Calculated properties

| formula | space group | measured | theory | RPA atomic volume [Å³/atom] |
|---|---|---|---|---|
| monoclinic Sr<sub>2</sub>Ti<sub>3</sub>O<sub>8</sub> | C2/m | - | the RPA on the volume (on r2SCAN's orbitals) | 13.30 |
| hexagonal magnesium boronitride | - | volume 12.46 Å³/atom (diffraction) | the RPA on the volume (on r2SCAN's orbitals) | 12.39 |
| monoclinic AlTiNbO<sub>6</sub> | Pc | - | the RPA on the volume (on r2SCAN's orbitals) | 10.40 |
| monoclinic Li<sub>3</sub>TlCl<sub>6</sub> | C2/m | - | the RPA on the volume (on r2SCAN's orbitals) | 21.13 |
| rhombohedral KNa<sub>4</sub>Cl<sub>5</sub> | R-3m | - | the RPA on the volume (on PBEsol's orbitals) | 23.29 |
| orthorhombic SiPN<sub>3</sub> | Pmn2<sub>1</sub> | - | the RPA on the volume (on r2SCAN's orbitals) | 11.10 |
| tetragonal CaAg<sub>4</sub>Al<sub>2</sub> | I4/mmm | - | the RPA on the volume (on r2SCAN's orbitals) | 18.62 |
| orthorhombic W<sub>2</sub>B<sub>3</sub> | Imm2 | - | the RPA on the volume (on r2SCAN's orbitals) | 9.67 |
| trigonal Na<sub>4</sub>Ti<sub>5</sub>O<sub>12</sub> | - | Na4Ti5O12 (P3): volume 11.15 Å³/atom (295 K, diffraction) | the RPA on the volume (on PBEsol's orbitals) | 11.16 |
| rhombohedral LiAsTeO<sub>6</sub> | R3 | - | the RPA on the volume (on r2SCAN's orbitals) | 9.80 |
| ThO2 | Fm-3m | volume 14.63 Å³/atom (diffraction) | the RPA on the volume (on r2SCAN's orbitals) | 14.66 |
| trigonal Mg<sub>4</sub>O<sub>3</sub>(OH)<sub>2</sub> | P-3m1 | - | the RPA on the volume (on r2SCAN's orbitals) | 8.62 |
| tetragonal RbIn<sub>4</sub> | I4/mmm | - | the RPA on the volume (on r2SCAN's orbitals) | 30.32 |
| trigonal LaAlSi<sub>2</sub> | P-3m1 | volume 21.80 Å³/atom (diffraction) | the RPA on the volume (on r2SCAN's orbitals) | 21.56 |
| Cu2ZnGeTeS3 | Cm | - | the RPA on the volume (on r2SCAN's orbitals) | 20.57 |
| monoclinic NaLiV<sub>2</sub>O<sub>6</sub> | C2/c | volume 13.27 Å³/atom (diffraction) | the RPA on the volume (on PBEsol's orbitals) | 13.41 |
| Au2GeSeS2 | Cmc21 | - | the RPA on the volume (on r2SCAN's orbitals) | 23.55 |
| monoclinic K<sub>2</sub>Ti<sub>2</sub>O<sub>5</sub> (potassium dititanate) | C2/m | - | the RPA on the volume (on r2SCAN's orbitals) | 15.55 |
| wurtzite-derived Mg2SbN3 | Cmc21 | - | the RPA on the volume (on r2SCAN's orbitals) | 13.46 |
| Th4CS3 | Cmmm | - | the RPA on the volume (on r2SCAN's orbitals) | 22.14 |
| Co3ZnB2 | C2/m | - | the RPA on the volume (on r2SCAN's orbitals) | 9.25 |
| tetragonal CaRh<sub>2</sub>Ge<sub>2</sub> | I4/mmm | - | the RPA on the volume (on r2SCAN's orbitals) | 17.70 |
| orthorhombic Cs<sub>2</sub>Li<sub>3</sub>GaO<sub>4</sub> | Ibam | - | the RPA on the volume (on r2SCAN's orbitals) | 14.79 |
| β-silver vanadium trioxide | Cm | AgVO3 (C2/c): volume 14.08 Å³/atom (diffraction) | the RPA on the volume (on r2SCAN's orbitals) | 12.63 |